1. Gd3ScO in Pm-3m, #221: r²SCAN largest sphere-integrated spin magnetisation 7.12 Bohr magnetons
2. V4Ga3Al2 in C2/m: r²SCAN largest sphere-integrated spin magnetisation 1.54 Bohr magnetons
3. CaNi3(P2O7)2 in P2_1/c, #14: r²SCAN+U largest sphere-integrated spin magnetisation 1.74 Bohr magnetons, splitting between spin-up and spin-down bands averaged over the top 1 eV of filled states 0.014 eV, splitting between spin-up and spin-down bands averaged over the bottom 1 eV of empty states 0.003 eV, stabilization energy of the best altermagnetic state over the best competing magnetic state 0.6 meV per magnetic atom [measured: ordered moment 1.96 μB (monoclinic trimer chain, for Ni, 1.5 K, powder neutron diffraction)]
4. MnSn2O2Br2 in C2/m, #12: r²SCAN+U+rVV10 largest sphere-integrated spin magnetisation 4.15 Bohr magnetons